ScCdInO4 (R3m) was studied in SevenNet-0 (machine-learned potential), where its mean atomic volume equals 14.2 Å^3/atom.
FeO<sub>6</sub>SnSr<sub>2</sub> (P4/mmm) was studied in GGA-PBEsol, where its mean atomic volume equals 12.3 Å^3/atom.
Measurements on BaO3Ti (Pm-3m) find a volume of 13.14 Å³/atom (298 K, diffraction). Within GGA-PBE, cubic BaO<sub>3</sub>Ti (Pm-3m) is found to have a mean atomic volume of 13.0 Å^3/atom.
Within GGA-PBE, Ba<sub>3</sub>Bi<sub>2</sub>Sr (Immm) ((010) biaxial strain, ε = +1.5%) is found to have a mean atomic volume of 46.1 Å^3/atom.
Within CHGNet 0.3.0 (machine-learned potential), CuPt (P4/mmm) is found to have a mean atomic volume of 13.9 Å^3/atom.
Co<sub>7</sub>Mn (P4/mmm) ((001) biaxial strain, ε = +3%) was studied in GGA-PBEsol, where its mean atomic volume equals 10.9 Å^3/atom.
BaHf<sub>2</sub>O<sub>6</sub>Sr (P4/mmm) (+2% uniaxial deformation along [010]) was studied in SevenNet-0 (machine-learned potential), where its mean atomic volume equals 14.7 Å^3/atom.
Within Stillinger-Weber (force field), Cd<sub>3</sub>SSe<sub>2</sub> (Imm2) is found to have a mean atomic volume of 26.7 Å^3/atom.
Within MACE-MPA-0 (machine-learned potential), C<sub>2</sub>GeTa (P3m1) (P3m1 ordered phase, 38% dissimilar pairs) is found to have a mean atomic volume of 13.1 Å^3/atom.
When unstrained OSn (P4/nmm) is measured, the volume is 18.13 Å³/atom (296 K, diffraction). OSn (Pmn2<sub>1</sub>) ((010) biaxial strain, ε = +1%) was studied in MACE-MPA-0+D3(BJ) (machine-learned potential), where its mean atomic volume equals 19.2 Å^3/atom.
GaAlN2 (P3m1) (+1% uniaxial strain along [0001]) was studied in SevenNet-l3i5+D3(BJ) (machine-learned potential), where its mean atomic volume equals 11.0 Å^3/atom.
Within rVV10, CdO<sub>4</sub>Sn<sub>3</sub> (P4mm) is found to have a mean atomic volume of 18.6 Å^3/atom.
Cd<sub>2</sub>SSe (P-4m2) was studied in vdW-DF2, where its mean atomic volume equals 29.4 Å^3/atom.
Zn2SnGeN4 (Pc) (at 5 GPa) was studied in PET-OMat-S+D3(BJ) (machine-learned potential), where its mean atomic volume equals 12.1 Å^3/atom.
CNV<sub>2</sub> (P-3m1) (-2% uniaxial deformation along [0001]) was studied in GGA-PBEsol, where its mean atomic volume equals 8.7 Å^3/atom.
Within PET-OMat-S (machine-learned potential), BiInN<sub>4</sub>Sc<sub>2</sub> (P4/mmm) ((001) biaxial strain, ε = -1%) is found to have a mean atomic volume of 13.2 Å^3/atom.